Calculations on ordered Mg₃Ga₀.₅Al₀.₅ (space group P4/mmm) with optB88-vdW yield a volume per atom of 20.6 Å³ per atom.
Calculations on lead(II,IV) oxide (space group Pbam) with r2SCAN-L yield a volume per atom of 17.1 Å³ per atom. As measured, Pb3O4 (P42/mbc) has a volume of 18.20 Å³/atom (293 K, diffraction).
Calculations on CsAgMgTe₂ (space group I-4m2) with PET-OMat-S (machine-learned potential) yield a volume per atom of 34.7 Å³ per atom.
With PET-MAD-S 1.6 (machine-learned potential), we obtain for TiVAlN (space group P-6m2) a volume per atom of 12.3 Å³ per atom.
Calculations on β-Sn (space group I41/amd) (+1.5% uniaxial strain along [100]) with PBEsol yield a volume per atom of 26.9 Å³ per atom. Experimentally, unstrained Sn (I41/amd) has a volume of 27.06 Å³/atom (298 K, diffraction).
Calculations on TaGaOCl₄ (space group C2) with r2SCAN+rVV10 yield a volume per atom of 22.8 Å³ per atom.
Calculations on ordered Mg₀.₇₅Zn₀.₂₅O (space group P4/mmm) (-3% axial strain in the [100] direction) with TM yield a volume per atom of 9.3 Å³ per atom.
With rVV10, we obtain for ScBi₂SbSe₂Te₄ (space group Pm) a volume per atom of 32.5 Å³ per atom.
With LDA, we obtain for SrMgSi (space group Pnma) a volume per atom of 23.9 Å³ per atom.
With HSE06, we obtain for SrHfNb₂O₈ (space group C2/m) a volume per atom of 17.0 Å³ per atom.
Calculations on AuAgS₄ (space group P2/c) with r²SCAN yield a volume per atom of 20.9 Å³ per atom.
Calculations on Pb₂SnS₃ (space group P-3m1) with LDA yield a volume per atom of 24.2 Å³ per atom.
With optB88-vdW, we obtain for rutile stannic oxide (space group P4₂/mnm) (-1% biaxial strain parallel to (100)) a volume per atom of 12.4 Å³ per atom. Measurements on unstrained SnO2 (P42/mnm) find a volume of 11.91 Å³/atom (diffraction).
Calculations on TaTiC₂ (space group P4/mmm) with r2SCAN+D3(BJ)-ATM yield a volume per atom of 10.6 Å³ per atom.
With HISS+SOC, we obtain for BeAg₂GeSe₄ (space group I-4) a volume per atom of 22.9 Å³ per atom.
Calculations on GaAl3B2As6 (space group P3m1) with PET-OMAD-S (machine-learned potential) yield a volume per atom of 19.7 Å³ per atom.